formula & space group & case & functional & remark & magnetic moment [μB/atom] & observed \\
\hline
TaCr7Co4As12 & Pm & - & PBE & - & 0.64 & - \\
Co3Ge2 & P-6m2 & +1.5% uniaxial strain along [0001] & optB88-vdW & - & 0.36 & - \\
Mn2HgSi & Pmmm, no. 47 & with the lattice vectors of Mn2HgGe & r²SCAN & - & 1.70 & - \\
Cr5FeAs3 & Imm2, no. 44 & - & PBE & - & 0.49 & - \\
V3MoO6 & R3, no. 146 & +2.4% (0001) biaxial strain & PBEsol & doubtful: it relaxed to a cell whose proportions differ from the given one's by over 8% & 0.31 & - \\
ScCo4Si & P-6m2, no. 187 & - & PBE+D2 & - & 0.68 & - \\
CdCl2-type CoCl2 & R-3m, no. 166 & -0.75% (0001) biaxial strain & rev-vdW-DF2 & - & 1.00 & - \\
tetrataenite (NiFe) & - & - & PBEsol & - & 1.60 & Fe0.5Ni0.5 (alloy, Fm-3m): saturation moment per atom 1.69 μB (experimental value quoted from Swartzendruber et al.) \\
ZrCrN2 & P-3m1 & on the lattice of ZrMoN2 & PBEsol & - & 0.49 & - \\
ilmenite TiFeO3 & R-3, no. 148 & - & LAK & - & 0.80 & - \\
Pr3CdC & Pm-3m, no. 221 & with the lattice vectors of Pr3AlC & PBE & - & 1.41 & - \\
Ti2CrN3 & P-3m1, no. 164 & under +2.25% shear between [1-100] and [0001] & r²SCAN & - & 0.43 & - \\
Ba2RuTaO6 & P4/mmm, no. 123 & - & HSE06 & - & 0.11 & - \\
CsSi3VO9 & P-6c2, no. 188 & - & PBE+U & - & 0.00 & - \\
Mg4InCrO7 & P63/mmc, no. 194 & - & r²SCAN & - & 0.23 & - \\
Fe2CoNi5 & Pmmm & - & PBE & - & 1.32 & - \\
PbReSe4 & P3m1, no. 156 & at a pressure of 0.5 GPa & LDA (VWN) & - & 0.09 & - \\
Sr2LaVO6 & I4/m, no. 87 & - & PBE+U & - & 0.00 & - \\
MoFeB2 & Pmc21, no. 26 & with the lattice vectors of CrFeB2 & PBEsol & - & 0.29 & - \\
Fe2Co3Ni3 & Pmmm & -2.4% uniaxial strain along [100] & PBE & - & 1.50 & - \\
ZnCr2O4 & Fd-3m, no. 227 & - & r²SCAN & not the ground state & 0.86 & - \\
Zn4FeGaO7 & P63/mmc, no. 194 & - & PBE+U & - & 0.39 & - \\
La2ScRuO6 & Fm-3m, no. 225 & - & LDA & - & 0.00 & - \\
CaCu5-type GdCo5 & - & - & r²SCAN & - & 2.50 & saturation moment per atom 0.267 μB (CaCu5 type, 4.2 K) \\